Crystal	Space group	Case	experiment	Functional	Remark	Result
MgNi4O8	R-3m	-	-	HSE06	-	calculated max. energy gap near E_F 1.655 eV; calculated electronic gap between occupied and empty levels 1.655 eV; largest local spin magnetic moment μ_spin 1.708 μB
GaReSi	P4/nmm, #129	point defect Zn_Ga, sublattice concentration 1/16	-	r2SCAN+D3(BJ)-ATM	-	calculated max. energy gap near E_F 0.343 eV; calculated electronic gap between occupied and empty levels 0.000 eV
Mg3CdZn2O6	C222	neutral Cd-on-Zn antisite, 24-atom cell	-	HSE06	-	calculated max. energy gap near E_F 3.029 eV; calculated electronic gap between occupied and empty levels 3.029 eV
Sc6GaN7	C2/m	S substituting for N (site 4 of 4), 1 in 21	-	HSE06	-	calculated max. energy gap near E_F 1.177 eV; calculated electronic gap between occupied and empty levels 0.000 eV
PtZrS₃Te	P3m1, #156	-	-	HISS	-	calculated max. energy gap near E_F 0.795 eV; calculated electronic gap between occupied and empty levels 0.795 eV
ordered In₀.₈Al₀.₂N	I4̄m2, #119	-	-	LC-ωPBE	-	calculated max. energy gap near E_F 6.005 eV; calculated electronic gap between occupied and empty levels 6.005 eV
ZrTe2S6	C2/m	Ga substituting for Te, 1 in 6	-	r2SCAN+D3(BJ)	-	calculated max. energy gap near E_F 1.179 eV; calculated electronic gap between occupied and empty levels 0.000 eV
Mo₂SSe₂Te	-	point defect V_Se (q = 0) (site 1 of 2) in a sheet, cell size N_atoms = 36	-	HSE06	-	calculated max. energy gap near E_F 1.310 eV; calculated electronic gap between occupied and empty levels 1.310 eV
Zn2SiO4-V	Imma	Ni substituting for Si, 1 in 4	undoped Zn2SiO4 (willemite, R-3): band gap 5.4 eV	HSEsol	doubtful: the moment doesn't fit the electron count, so bands are partly filled on this k-mesh	calculated max. energy gap near E_F 1.861 eV; calculated electronic gap between occupied and empty levels 0.000 eV; M_tot per cell 3 μB; largest local spin magnetic moment μ_spin 2.045 μB
Ga₂Te₅ (digallium pentatelluride)	I4/m, #87	point defect Ni_Ga, sublattice concentration 1/8	Ga2Te5 (I4/m): smallest direct gap 1.36 eV (film, optical absorption corrected for scattering)	r²SCAN	-	calculated max. energy gap near E_F 0.644 eV; calculated electronic gap between occupied and empty levels 0.083 eV
Cd₂OS	Cm, #8	point defect V_S (q = 0) (site 1 of 2), cell size N_atoms = 32	-	RS-DDH	-	calculated max. energy gap near E_F 1.899 eV; calculated electronic gap between occupied and empty levels 1.899 eV
BaAu2P4	Fddd	-	-	B3LYP	-	calculated max. energy gap near E_F 1.156 eV; calculated electronic gap between occupied and empty levels 1.156 eV
CdK₂AsH	P2₁/m, #11	point defect Cdᵢ (q = 0), cell size N_atoms = 30	-	DD-RSH-CAM	-	calculated max. energy gap near E_F 1.813 eV; calculated electronic gap between occupied and empty levels 1.813 eV
Tl₂LiSbCl₆	C2/m, #12	-	-	HSE06+SOC	-	calculated max. energy gap near E_F 3.563 eV; calculated electronic gap between occupied and empty levels 3.563 eV
ordered Cd₀.₈₇₅Zn₀.₁₂₅S	Amm2, #38	point defect N_S (site 1 of 6), sublattice concentration 1/16	-	HSE06	-	calculated max. energy gap near E_F 1.934 eV; calculated electronic gap between occupied and empty levels 0.000 eV
BaSr2Mn2Si4O14	C2	-	-	HSE06	-	calculated max. energy gap near E_F 3.636 eV; calculated electronic gap between occupied and empty levels 3.636 eV; largest local spin magnetic moment μ_spin 3.484 μB
4H-silicon carbide	P6₃mc, #186	point defect Ni_Si (site 1 of 2), dopant: Ni, 6.25%	undoped SiC (4H, P63mc): band gap 3.3 eV (approximate)	TM	-	calculated max. energy gap near E_F 0.706 eV; calculated electronic gap between occupied and empty levels 0.000 eV
TaRbSBr₄	C2, #5	-	-	OFR2	-	calculated max. energy gap near E_F 2.059 eV; calculated electronic gap between occupied and empty levels 2.059 eV
monoclinic nickel(II) tungstate	-	point defect C_O (next to 2 Ni and 1 W), sublattice concentration 1/16	NiWO4 (P2/c): optical gap 3.0 eV (from a Tauc plot that assumes an indirect gap, at room temperature, by optical absorption, on a platelet of compacted powder)	HSE06	not the ground state	calculated max. energy gap near E_F 1.501 eV; calculated electronic gap between occupied and empty levels 1.501 eV; M_tot per cell 8 μB; largest local spin magnetic moment μ_spin 1.761 μB
Mg₂C (dimagnesium carbide)	Fm3̄m, #225	point defect Co_Mg, sublattice concentration 1/32	-	evGW@r2SCAN	-	calculated max. energy gap near E_F 0.567 eV; calculated electronic gap between occupied and empty levels 0.567 eV
Zn₂Cd₃Mg₃O₈	Amm2, #38	point defect Mg_Cd (q = 0) (site 1 of 2), cell size N_atoms = 32	-	DD-r2SCANH	-	calculated max. energy gap near E_F 2.920 eV; calculated electronic gap between occupied and empty levels 2.920 eV
Be₃Sr₃LiB₃O₉F₄	R3m, #160	point defect S_F (3-fold site), sublattice concentration 1/8	-	PBEsol	-	calculated max. energy gap near E_F 3.836 eV; calculated electronic gap between occupied and empty levels 0.000 eV
Ca2SnO4	Pbam	Bi substituting for Ca, 1 in 8	undoped Ca2SnO4 (Pbam): band gap 5.05 eV	MS1	-	calculated max. energy gap near E_F 2.783 eV; calculated electronic gap between occupied and empty levels 0.000 eV
ordered Sn₀.₅Si₂.₅N₄	Pm, #6	point defect V_N (q = 0) (site 4 of 8), cell size N_atoms = 28	-	r²SCAN	-	calculated max. energy gap near E_F 1.256 eV; calculated electronic gap between occupied and empty levels 0.213 eV